DFT-PBE gives tetragonal ordered Hf$_{0.25}$Zr$_{0.75}$O$_{2}$ (space group P$\bar{4}$m2) (uniaxial [001] strain of +2.4%) a lattice constant a of 3.608 Å, a lattice constant c of 10.80 Å, a density of 6.849 g/cm³, a mean distance to the nearest neighbour of 2.067 Å, a shortest distance from O to its first shell of neighbours of 2.064 Å and a longest distance from O to its first shell of neighbours of 2.070 Å.
DFT-PBE predicts that monoclinic Ga$_{5}$AlN$_{4}$P$_{2}$ (space group Cm) (biaxial ε$_{∥}$ = +2%, (001) plane) has a lattice constant a of 12.99 Å, a lattice constant b of 3.491 Å, a lattice constant c of 8.065 Å, a density of 4.670 g/cm³, a mean distance to the nearest neighbour of 2.044 Å and a shortest distance from Ga to its first shell of neighbours of 1.962 Å.
DFT-PBEsol gives monoclinic HfGeSi$_{4}$N$_{8}$ (space group Pm) a lattice constant a of 7.856 Å, a lattice constant b of 3.012 Å, a lattice constant c of 7.875 Å, a density of 4.798 g/cm³, a mean distance to the nearest neighbour of 1.762 Å and a β of the conventional cell of 118.0 °.
DFT-PBE gives rhombohedral K$_{2}$CdSe$_{2}$O$_{6}$ (space group R$\bar{3}$m) (biaxial ε$_{∥}$ = +1%, (0001) plane) a lattice constant a of 5.855 Å, a lattice constant c of 19.27 Å, a density of 3.870 g/cm³, a mean distance to the nearest neighbour of 1.998 Å, a shortest distance from O to its first shell of neighbours of 1.731 Å and a longest distance from O to its first shell of neighbours of 1.731 Å. When unstrained K2CdSe2O6 (R-3m) is measured, a = 5.697, c = 18.949 Å (298 K, diffraction).
DFT-PBEsol predicts that Sr₂RuSnO₆ (space group C2/m) has a lattice constant a of 9.723 Å, a lattice constant b of 5.604 Å, a lattice constant c of 5.708 Å, a density of 6.430 g/cm³, a mean distance to the nearest neighbour of 2.093 Å and a β of the conventional cell of 125.4 °.
DFT-PBE predicts that rhombohedral InFeO$_{3}$ (space group R32) (uniaxial [0001] strain of +3%) has a lattice constant a of 5.300 Å, a lattice constant c of 14.70 Å, a density of 6.093 g/cm³, a mean distance to the nearest neighbour of 2.053 Å, a shortest distance from Fe to its first shell of neighbours of 1.994 Å and a longest distance from Fe to its first shell of neighbours of 2.161 Å.
DFT-PBE predicts that rhombohedral La$_{2}$FeScO$_{6}$ (space group R$\bar{3}$) (uniaxial [0001] strain of +3%) (remark: doubtful: the cells may be in different spin or electronic states, so their differences needn't come from the stated change) has a lattice constant a of 5.646 Å, a density of 6.200 g/cm³, a mean distance to the nearest neighbour of 2.081 Å, a shortest distance from La to its first shell of neighbours of 2.399 Å, a longest distance from La to its first shell of neighbours of 2.399 Å and a mean transverse strain of 0.167 %.
DFT-PBEsol predicts that Pt (space group Fm-3m) has a lattice constant a of 3.917 Å, a density of 21.56 g/cm³ and a mean distance to the nearest neighbour of 2.770 Å. When it is measured, a = 3.916 Å (fcc, 293 K) and the density is 21.45 g/cm³ (pure).
DFT-PBE gives orthorhombic In$_{3}$Al$_{2}$As$_{2}$Sb$_{3}$ (space group Imm2) (biaxial ε$_{∥}$ = -0.75%, (001) plane) a lattice constant a of 4.410 Å, a lattice constant b of 4.412 Å, a lattice constant c of 31.55 Å, a density of 4.942 g/cm³, a mean distance to the nearest neighbour of 2.674 Å and a shortest distance from As to its first shell of neighbours of 2.551 Å.
DFT (LDA) gives Zr6TiN7 (space group R-3m) (+1.5% biaxial strain in the (0001) plane) a lattice constant a of 3.221 Å, a lattice constant c of 53.57 Å, a density of 7.173 g/cm³, a mean distance to the nearest neighbour of 2.248 Å, a shortest distance from N to its first shell of neighbours of 2.183 Å and a longest distance from N to its first shell of neighbours of 2.276 Å.
DFT-PBE predicts that trigonal TaSiC$_{2}$ (space group P3m1) (biaxial ε$_{∥}$ = +3%, (0001) plane) has a lattice constant a of 3.317 Å, a lattice constant c of 5.455 Å, a density of 7.446 g/cm³, a mean distance to the nearest neighbour of 1.987 Å, a shortest distance from Ta to its first shell of neighbours of 2.080 Å and a longest distance from Ta to its first shell of neighbours of 2.168 Å.
rev-vdW-DF2 predicts that Fe2SeTe (space group P4mm) has a lattice constant a of 3.564 Å, a lattice constant c of 6.094 Å, a density of 6.827 g/cm³, a mean distance to the nearest neighbour of 2.430 Å, a shortest distance from Fe to its first shell of neighbours of 2.387 Å and a longest distance from Fe to its first shell of neighbours of 2.561 Å.